We ran HSE06@PBE on Zn4S3Se (P3m1) (uniaxial strain ∥ [11-20]: +2%, transverse dimensions constant) and found that its theoretical band gap is 2.6 eV.

We ran HSE06 hybrid DFT on ScTaO4 (Cmmm) and found that its theoretical band gap is 4.0 eV.

We ran DFT (PBE) on anatase-type ZrO2 (I4_1/amd) and found that its energy relative to the fluorite structure is -63.03 meV/atom.

When Co2ZrPt2 (I4/mmm) is calculated with DFT (PBEsol), the density is 12.97 g/cm³, the mean distance to the nearest neighbour is 2.556 Å, the lattice constant a is 3.463 Å, the lattice constant c is 12.79 Å and the mean distance from the Pt site to its 5 nearest neighbours is 2.570 Å.

We ran Stillinger-Weber (force field) on HgZn3Te4 (Amm2) (-1% [010] uniaxial strain) and found that its volume is 30 Å³/atom.

We ran Tersoff (force field) on hexagonal-diamond Ge (+2% [11-20] uniaxial strain) and found that its volume is 23 Å³/atom. In the lab, unstrained Ge (Fd-3m) shows a volume of 22.63 Å³/atom (298 K, diffraction).

We ran r2SCAN meta-GGA on an isolated sheet of CrOBr (biaxial strain ε∥ = -3%) and found that its net magnetic moment is 1.0 μB/atom.

When AuNi2Sn (Fm-3m) (on the lattice of PdNi2Sn) is calculated with LDA (VWN), the net magnetic moment is 0.0 μB/atom.

When MgCdSn2O6 (R3) (at 2.5 GPa) is calculated with DFT-LDA, the mean electron effective mass is 0.22 m_e.

We ran SevenNet-l3i5 (machine-learned potential) on TaTiRu2Co2 (Imm2) ((010) in-plane biaxial strain of -3%) and found that its energy relative to the unstrained cell is 21.30 meV/atom and its mean in-plane stress, positive in tension is -8.392 GPa.

We ran rev-vdW-DF2 on Sc2InGaO6 (P-3m1) (+1.6% equibiaxial strain in (0001), other strain components zero) and found that its hole mass (harmonic mean over directions) is 0.650 m_e.

When Heusler Ni2MnSn ((111) in-plane biaxial strain of -2.25%) is calculated with DFT (PBEsol), the net magnetic moment is 1.0 μB/atom. Experimentally, unstrained Ni2MnSn (L2_1 Heusler, Fm-3m) has a saturation moment per atom of 1 μB (3 K, SQUID M(H) extrapolated from 7 T).